Simulation summary

Calculations on In4P3N (P-43m) with r²SCAN yield a volume of 22.9 Å³/atom. With GGA-PBE, we obtain for corundum-type In2O3 (R-3c) a volume of 13.2 Å³/atom. Measurements on it find a volume of 12.61 Å³/atom (diffraction). Calculations on Hg4TiGeSe8 (C2) with LDA yield a volume of 25.4 Å³/atom. With SevenNet-0 (machine-learned potential), we obtain for ordered Si0.25Ge0.75 (Cmcm) a volume of 22.6 Å³/atom. With BLYP, we obtain for bcc Fe a volume of 12.2 Å³/atom. In experiments on Fe (Im-3m), the volume is 11.73 Å³/atom (diffraction). With EAM (force field), we obtain for ZrTi2 (P6/mmm) a volume of 19.5 Å³/atom. Calculations on HfTiNbVO8 (Cm) with GGA-PBEsol yield a volume of 12.3 Å³/atom. Calculations on ordered Sn0.5Si2Ge1.5C (Imm2) with GFN1-xTB (tight binding) yield a volume of 18.0 Å³/atom. Calculations on ordered InSb0.5As0.5 (P-4m2) with PET-OMat-S+D3(BJ) (machine-learned potential) yield a volume of 31.8 Å³/atom. Calculations on Sr2SnZrO6 (I4/m) with MACE-MPA-0 (machine-learned potential) yield a volume of 14.0 Å³/atom. With GGA-PBE, we obtain for ordered Hf0.5Ti0.5Si2 (F222) a volume of 15.3 Å³/atom. With GGA-PBEsol, we obtain for TaNbO5 (Pmc2_1) a volume of 12.3 Å³/atom.